{"compound": "Ru4HfNbSi4", "space_group": "P4/mmm", "method": "PET-OMat-S (machine-learned potential)", "remark": "without LO-TO splitting", "highest-frequency Γ mode without LO–TO splitting [cm⁻¹]": 503}
{"compound": "Mg2HfSiO6", "space_group": "R3", "system": "+2.4% uniaxial strain along [0001]", "method": "PBE", "unit-cell parameter a [Å]": 5.074, "unit-cell edge length c [Å]": 14.00, "density [g/cm3]": 5.604, "mean nearest-neighbour distance [Å]": 1.902, "minimum first-shell distance around O [Å]": 1.790, "maximum first-shell bond length around oxygen [Å]": 2.192}
{"compound": "CdVO3", "space_group": "Cmcm", "system": "started as Cmcm", "method": "LDA+U", "atomic volume [Å3/atom]": 15.6, "expt.": "CdVO3 (Pnma): volume 13.39 Å³/atom (diffraction)"}
{"compound": "Cd3HgTe4", "space_group": "P-43m", "system": "+2% biaxial strain in the (001) plane", "method": "BLYP", "ΔE vs. the undeformed cell [meV per atom]": 2.914, "mean in-plane stress (negative in compression) [GPa]": 0.628}
{"compound": "Hf3Si4Ge7", "space_group": "Cm", "method": "revTPSS", "remark": "doubtful: it includes the strain energy of another functional's geometry", "formation energy [eV/atom]": -0.08}
{"compound": "GeSi3", "space_group": "P-4m2", "method": "SCAN", "atomic volume [Å3/atom]": 20.7}
{"compound": "TiBiFe2O6", "space_group": "C2/m", "method": "r2SCAN", "remark": "not the ground state; doubtful: it includes the strain energy of another functional's geometry", "formation energy [eV/atom]": -1.54}
{"compound": "rock-salt TiC", "system": "at 5 GPa", "method": "GFN1-xTB (tight binding)", "atomic volume [Å3/atom]": 9.6, "expt.": "TiC (Fm-3m) at ambient pressure: volume 10.13 Å³/atom (diffraction)"}
{"compound": "h-BN", "space_group": "P6_3/mmc", "system": "+1.6% uniaxial strain along [1-100], other dimensions held", "method": "GFN1-xTB (tight binding)", "calculated lowest direct band-gap energy E_dir [eV]": 3.287, "expt.": "BN (hexagonal (h-BN), P63/mmc): smallest direct gap 6.45 eV (film, doped, 300 K, photocurrent excitation spectroscopy)"}
{"compound": "ScZrVMn", "space_group": "Pmmm", "method": "LDA", "remark": "not the ground state", "net magnetization [Bohr magnetons per atom]": 0.82}
{"compound": "PtCu3Al", "space_group": "R3m", "method": "LAK", "density of states N(E) averaged over approximately E_F ± 0.2 eV [states/eV per atom]": 0.365}
{"compound": "Pt2SSe3", "space_group": "Pm", "method": "optB86b-vdW", "density of states N(E) averaged over approximately E_F ± 0.4 eV [states/eV per atom]": 0.231}
{"compound": "Ga5AlAs6", "space_group": "P31m", "method": "HSE06@PBE", "calculated band gap [eV]": 1.36}
{"compound": "W3MoS4Se4", "space_group": "Pm", "system": "+1.5% uniaxial strain along [010], other dimensions held", "method": "PBE+D3(BJ)", "orientationally averaged effective hole mass (harmonic average) [m₀]": 0.754, "ΔE vs. the undeformed cell [meV per atom]": 2.638, "stress along the uniaxial loading direction (positive for tension) [GPa]": 3.112}
{"compound": "AuNiPdSn", "space_group": "P3m1", "system": "+2.4% biaxial strain in the (11-20) plane, other dimensions held", "method": "PBEsol", "density of states N(E) averaged over approximately E_F ± 0.2 eV [states/eV per atom]": 0.526, "average Fermi velocity [10⁵ m/s]": 4.660, "ΔE vs. the undeformed cell [meV per atom]": 15.77, "mean in-plane stress (negative in compression) [GPa]": 5.675}
{"compound": "MgSc2SiO6", "space_group": "P-6m2", "method": "GW (G0W0@PBE)", "calculated band gap [eV]": 3.73}
{"compound": "BaSrMgTeO6", "space_group": "F-43m", "method": "GW (G0W0@PBEsol)", "calculated band gap [eV]": 4.51}
{"compound": "Ge3SiO8", "space_group": "C2/m", "system": "-1.6% uniaxial strain along [001]", "method": "GLLB-SC", "orientationally averaged effective hole mass (harmonic average) [m₀]": 1.523}
{"compound": "KAlTi2O6", "space_group": "P4/mmm", "method": "PBE", "remark": "without LO-TO splitting", "highest-frequency Γ mode without LO–TO splitting [cm⁻¹]": 902}
{"compound": "TiSiC2", "space_group": "R3m", "system": "-1% biaxial strain in the (0001) plane", "method": "PBEsol", "remark": "without LO-TO splitting", "highest-frequency Γ mode without LO–TO splitting [cm⁻¹]": 761}
{"compound": "BiNO4", "space_group": "I4_1/amd", "method": "SevenNet-l3i5 (machine-learned potential)", "wavenumber of the lowest-lying optical phonon at the Brillouin zone centre (negative if imaginary) [cm⁻¹]": -181.7}
{"compound": "CrTi3ZrN5", "space_group": "I4mm", "method": "LDA", "remark": "doubtful: it includes the strain energy of another functional's geometry", "formation energy [eV/atom]": -2.07}
{"compound": "MgTiO3", "space_group": "I4/mcm", "system": "at 4 GPa", "method": "PBE", "calculated lowest direct band-gap energy E_dir [eV]": 2.315, "expt.": "MgTiO3 (geikielite, R-3) at ambient pressure: band gap 3.7 eV"}
{"compound": "WMoRu6", "space_group": "P-6m2", "system": "-1.5% uniaxial strain along [1-100]", "method": "PBE", "atomic volume [Å3/atom]": 14.2}
{"compound": "Mg5ZnO6", "space_group": "Cmmm", "system": "at 12 GPa", "method": "PBEsol+D3(BJ)", "atomic volume [Å3/atom]": 8.7}
{"compound": "Ga5AlN5P", "space_group": "Cm", "method": "LDA", "remark": "doubtful: it includes the strain energy of another functional's geometry", "formation energy [eV/atom]": -0.64}
{"compound": "Hf4PdCd", "space_group": "C2/m", "system": "-1% uniaxial strain along [010]", "method": "PBE", "density of states N(E) averaged over approximately E_F ± 0.2 eV [states/eV per atom]": 0.496, "ΔE vs. the undeformed cell [meV per atom]": 0.676, "stress along the uniaxial loading direction (positive for tension) [GPa]": -1.223}
{"compound": "LiIn", "space_group": "Fd-3m", "method": "PBEsol", "density of states N(E) averaged over approximately E_F ± 0.2 eV [states/eV per atom]": 0.211, "average Fermi velocity [10⁵ m/s]": 6.313}
{"compound": "kesterite Cu2ZnSnSe4", "method": "PBE", "unit-cell parameter a [Å]": 5.769, "unit-cell edge length c [Å]": 11.53, "density [g/cm3]": 5.426, "mean nearest-neighbour distance [Å]": 2.468, "minimum first-shell distance around Zn [Å]": 2.498, "maximum first-shell bond length around zinc [Å]": 2.498, "expt.": "a = 5.694 Å (tetragonal), density 5.67 g/cm³"}
{"compound": "SrMgCl4", "space_group": "Cmc21", "method": "PW91", "remark": "doubtful: it includes the strain energy of another functional's geometry", "formation energy [eV/atom]": -2.20}
{"compound": "Hf2ZrWC4", "space_group": "C2/m", "method": "SevenNet-l3i5 (machine-learned potential)", "atomic volume [Å3/atom]": 12.2}
{"compound": "AuCuO", "space_group": "Cmme", "system": "on the lattice of AgCuO", "method": "rSCAN", "calculated band gap [eV]": 0.00}